Calculated properties

DFT-HSE06 gives tetragonal Na₂PtH₄ (space group I4/mmm) a calculated band gap E_g of 3.2 eV. r2SCAN+rVV10 gives orthorhombic CsFePdF₆ (space group Imma) a magnetic moment of 0.3 μB/atom. DFT-r2SCAN predicts that TlLu5S8 (space group C2/m) has a cell volume per atom of 25 Å3/atom. r2SCAN+rVV10 gives orthorhombic KAuO₂ (potassium aurate) (space group Cmcm) a magnetic moment of 0.0 μB/atom. r2SCAN+U+rVV10 gives tetragonal BaCrCl₄ (space group I4/mcm) a heat of formation of -2.1 eV/atom. r2SCAN+U gives AgFeIn4O8 (space group F-43m) a cell volume per atom of 13 Å3/atom. In experiments on SrCeN2 (R-3m), the volume is 17.00 Å³/atom (diffraction). DFT-r2SCAN predicts that SrCeN2 (space group R3m) has a cell volume per atom of 17 Å3/atom. r2SCAN+U predicts that trigonal NaCaCrF₆ (space group P312) has a density of 3.17 g/cm^3 and an energy above the lowest-energy combination of other phases of 7 meV atom⁻¹.